compound, symmetry, theory, calculated band gap [eV], experiment
orthorhombic MnO (manganese monoxide), "Cmc2₁, #36", PBEsol+DMFT, 2.21, "MnO (Fm-3m): band gap 4.1 eV (powder, O K-edge x-ray emission and absorption)"